As measured, unstrained HfW2 (Fd-3m) has a = 7.571 Å (diffraction). As measured, unstrained HfW2 (Fd-3m) has a density of 16.8 g/cm³ (approximate). Within GGA-PBE, C15 HfW₂ in Fd-3m (+3% strain applied along the [111] axis) is found to have a lattice constant a of 7.653 Å, a density of 16.20 g/cm³, a mean distance to the nearest neighbour of 2.838 Å, a shortest distance from Hf to its first shell of neighbours of 3.136 Å, a longest distance from Hf to its first shell of neighbours of 3.394 Å and a mean transverse strain of -0.828 %.
Within GGA-PBE, Mg3PAs in Cmme (-2% biaxial strain in the (100) plane) is found to have a lattice constant a of 8.629 Å, a lattice constant b of 8.593 Å, a lattice constant c of 5.993 Å, a density of 2.673 g/cm³, a mean distance to the nearest neighbour of 2.600 Å and a shortest distance from As to its first shell of neighbours of 2.631 Å.
Within r2SCAN meta-GGA, Ti4Si3Ge in P2/m (-1% biaxial strain in the (100) plane) is found to have a lattice constant a of 4.365 Å, a lattice constant b of 3.606 Å, a lattice constant c of 7.498 Å, a density of 4.910 g/cm³, a mean distance to the nearest neighbour of 2.588 Å and a shortest distance from Si to its first shell of neighbours of 2.566 Å.
GaAl₃As₄ in Amm2 (+1.2% (100) biaxial strain) was studied in GGA-PBEsol, where its lattice constant a equals 3.990 Å, its lattice constant b equals 8.127 Å, its lattice constant c equals 11.48 Å, its density equals 4.019 g/cm³, its mean distance to the nearest neighbour equals 2.466 Å and its shortest distance from As to its first shell of neighbours equals 2.465 Å.
Within GGA-PBEsol, AgInV₂O₆ in P4/mmm is found to have a lattice constant a of 3.758 Å, a lattice constant c of 7.554 Å, a density of 6.547 g/cm³, a mean distance to the nearest neighbour of 2.027 Å, a shortest distance from V to its first shell of neighbours of 1.841 Å and a longest distance from V to its first shell of neighbours of 1.936 Å.
Within GGA-PBEsol, CdZnTe₂ in P3m1 (+0.8% strain applied along the [1-100] axis) is found to have a lattice constant a of 4.445 Å, a lattice constant c of 7.313 Å, a density of 5.779 g/cm³, a mean distance to the nearest neighbour of 2.680 Å, a shortest distance from Cd to its first shell of neighbours of 2.776 Å and a longest distance from Cd to its first shell of neighbours of 2.801 Å.
CaVS₃ in P4mm (nonmagnetic calculation) was studied in GGA-PBE, where its lattice constant a equals 4.509 Å, its lattice constant c equals 5.569 Å, its density equals 2.745 g/cm³ and its mean distance to the nearest neighbour equals 2.351 Å.
Sn₂Pb₃Si₃ in R3m (+1% (0001) biaxial strain) was studied in GGA-PBE, where its lattice constant a equals 4.528 Å, its lattice constant c equals 44.46 Å, its density equals 5.952 g/cm³, its mean distance to the nearest neighbour equals 2.727 Å, its shortest distance from Pb to its first shell of neighbours equals 2.713 Å and its longest distance from Pb to its first shell of neighbours equals 2.968 Å.
Within rev-vdW-DF2, Ca₃SnI₈ in P3m1 is found to have a lattice constant a of 4.469 Å, a lattice constant c of 27.95 Å, a density of 4.309 g/cm³, a mean distance to the nearest neighbour of 3.149 Å, a shortest distance from I to its first shell of neighbours of 3.132 Å and a longest distance from I to its first shell of neighbours of 3.199 Å.
Experimentally, unstrained ZnS (wurtzite 2H, P63mc) has a density of 4.09 g/cm³ (X-ray density). Experimentally, unstrained ZnS (α, P63mc) has a = 3.81, c = 6.26 Å (300 K). wurtzite ZnS in P6₃mc (-2.4% (0001) biaxial strain) was studied in GGA-PBEsol, where its lattice constant a equals 3.693 Å, its lattice constant c equals 6.306 Å, its density equals 4.346 g/cm³, its mean distance to the nearest neighbour equals 2.293 Å, its shortest distance from S to its first shell of neighbours equals 2.293 Å and its longest distance from S to its first shell of neighbours equals 2.310 Å.
HfTaFe₄ in P6₃mc (-1.5% (0001) biaxial strain) was studied in GGA-PBE, where its lattice constant a equals 4.790 Å, its lattice constant c equals 8.017 Å, its density equals 12.15 g/cm³, its mean distance to the nearest neighbour equals 2.533 Å, its shortest distance from Hf to its first shell of neighbours equals 2.811 Å and its longest distance from Hf to its first shell of neighbours equals 2.973 Å.
Nb₅C₂N₃ in R-3m was studied in GGA-PBE, where its lattice constant a equals 3.138 Å, its lattice constant c equals 38.82 Å, its density equals 7.982 g/cm³ and its mean distance to the nearest neighbour equals 2.206 Å.
In the lab, unstrained Na2HgO2 (I4/mmm) shows a = 3.42 Å. Na2HgO2 in I4/mmm (+2.4% biaxial strain in the (001) plane) was studied in GGA-PBE, where its lattice constant a equals 3.551 Å, its lattice constant c equals 13.43 Å, its density equals 5.465 g/cm³, its mean distance to the nearest neighbour equals 2.139 Å, its shortest distance from Hg to its first shell of neighbours equals 2.008 Å and its longest distance from Hg to its first shell of neighbours equals 2.008 Å.
Within GGA-PBEsol, Fe2Co6NiSi3 in I4/mmm is found to have a lattice constant a of 3.921 Å, a lattice constant c of 16.45 Å, a density of 7.985 g/cm³, a mean distance to the nearest neighbour of 2.377 Å, a shortest distance from Co to its first shell of neighbours of 2.361 Å and a longest distance from Co to its first shell of neighbours of 2.773 Å.
SnPd4Te5Se5 in P3m1 (-2.25% uniaxial strain along [1-100]) was studied in r2SCAN+rVV10, where its lattice constant a equals 3.888 Å, its lattice constant c equals 26.23 Å, its density equals 7.520 g/cm³, its mean distance to the nearest neighbour equals 2.656 Å, its shortest distance from Se to its first shell of neighbours equals 2.536 Å and its longest distance from Se to its first shell of neighbours equals 2.592 Å.
MgZn7O8 in Pm was studied in GGA-PBE, where its lattice constant a equals 5.678 Å, its lattice constant b equals 3.286 Å, its lattice constant c equals 10.56 Å, its density equals 5.143 g/cm³, its mean distance to the nearest neighbour equals 1.995 Å and its β of the conventional cell equals 90.00 °.
Within r2SCAN meta-GGA, Cu₄Ag₂GaSn in Amm2 (+1% (010) biaxial strain) is found to have a lattice constant a of 4.326 Å, a lattice constant b of 6.118 Å, a lattice constant c of 8.966 Å, a density of 9.214 g/cm³, a mean distance to the nearest neighbour of 2.601 Å and a shortest distance from Ag to its first shell of neighbours of 2.596 Å.
Within GGA-PBEsol, Fe₄PtPdNi₂ in Pmm2 (-3% (100) biaxial strain) is found to have a lattice constant a of 3.747 Å, a lattice constant b of 3.545 Å, a lattice constant c of 7.125 Å, a density of 11.27 g/cm³, a mean distance to the nearest neighbour of 2.500 Å and a shortest distance from Ni to its first shell of neighbours of 2.485 Å.
EuCuAl in Amm2 was studied in PBE+U, where its lattice constant a equals 8.997 Å, its lattice constant b equals 5.739 Å and its lattice constant c equals 9.735 Å.
Within r2SCAN meta-GGA, CdZnIn4O8 in F-43m is found to have a lattice constant a of 9.092 Å, a density of 6.762 g/cm³, a mean distance to the nearest neighbour of 2.131 Å, a shortest distance from Cd to its first shell of neighbours of 2.173 Å and a longest distance from Cd to its first shell of neighbours of 2.173 Å.
Within GGA-PBE, AgAlTe2 in P4/mmm (at 1 GPa) is found to have a lattice constant a of 4.128 Å, a lattice constant c of 5.778 Å, a density of 6.577 g/cm³, a mean distance to the nearest neighbour of 2.889 Å and a mean distance from the Al site to its 6 nearest neighbours of 2.909 Å.
AuAlTeSe in Pmm2 (pressure: 6 GPa) was studied in PBE+D3(BJ), where its lattice constant a equals 3.989 Å, its lattice constant b equals 4.009 Å, its lattice constant c equals 5.277 Å, its density equals 8.471 g/cm³, its mean distance to the nearest neighbour equals 2.620 Å and its longest distance from Te to its first shell of neighbours equals 2.754 Å.
Bi₂RuFeO₆ in R3 (+1% (0001) biaxial strain) was studied in GGA-PBEsol, where its lattice constant a equals 5.674 Å, its lattice constant c equals 13.06 Å, its density equals 9.178 g/cm³, its mean distance to the nearest neighbour equals 2.078 Å, its shortest distance from Ru to its first shell of neighbours equals 2.026 Å and its longest distance from Ru to its first shell of neighbours equals 2.030 Å.
Within PBE+D3(BJ), TaWS3Se in P3m1 (-2% biaxial strain in the (0001) plane) is found to have a lattice constant a of 3.190 Å, a lattice constant c of 12.30 Å, a density of 8.267 g/cm³, a mean distance to the nearest neighbour of 2.444 Å, a shortest distance from Ta to its first shell of neighbours of 2.429 Å and a longest distance from Ta to its first shell of neighbours of 2.566 Å.
Cr2FeAs12 in P21/c was studied in GGA-PBE, where its lattice constant a equals 5.081 Å, its lattice constant b equals 15.15 Å, its lattice constant c equals 7.747 Å and its β of the conventional cell equals 101.6 °.
RbKAu₂ in Fm-3m (pressure: 2 GPa) was studied in GGA-PBEsol, where its lattice constant a equals 7.685 Å, its density equals 7.589 g/cm³ and its mean distance to the nearest neighbour equals 3.328 Å.
WMo2Si6 in C222 (+0.8% uniaxial strain along [010]) was studied in GGA-PBEsol, where its lattice constant a equals 4.579 Å, its lattice constant b equals 7.994 Å, its lattice constant c equals 6.571 Å, its density equals 7.514 g/cm³, its mean distance to the nearest neighbour equals 2.554 Å and its shortest distance from Mo to its first shell of neighbours equals 2.564 Å.
Within GGA-PBEsol, LiAlS2 in P3m1 is found to have a lattice constant a of 3.754 Å, a lattice constant c of 6.389 Å, a density of 2.088 g/cm³, a mean distance to the nearest neighbour of 2.229 Å, a shortest distance from S to its first shell of neighbours of 2.129 Å and a longest distance from S to its first shell of neighbours of 2.571 Å.
Within GGA-PBE, MgZnSe₂ in P3m1 is found to have a lattice constant a of 4.147 Å, a lattice constant c of 6.787 Å, a density of 4.068 g/cm³, a mean distance to the nearest neighbour of 2.513 Å, a shortest distance from Zn to its first shell of neighbours of 2.486 Å and a longest distance from Zn to its first shell of neighbours of 2.523 Å.
When unstrained Cu2O (cuprite, Pn-3m) is measured, the density is 6.1 g/cm³ (specific gravity). Cu₂O in R-3m (+1.2% strain applied along the [1-100] axis) was studied in GGA-PBEsol, where its lattice constant a equals 6.355 Å, its lattice constant c equals 10.54 Å, its density equals 3.919 g/cm³, its mean distance to the nearest neighbour equals 1.837 Å, its shortest distance from O to its first shell of neighbours equals 1.828 Å and its longest distance from O to its first shell of neighbours equals 1.882 Å.
Within GGA-PBE, Ta₃NbCo₈ in R3m (FM) is found to have a lattice constant a of 4.752 Å, a lattice constant c of 23.28 Å, a density of 12.12 g/cm³ and a mean distance to the nearest neighbour of 2.504 Å.
Within GGA-PBE, SmNi₃Ga₂ in P-62m is found to have a lattice constant a of 8.847 Å and a lattice constant c of 4.100 Å.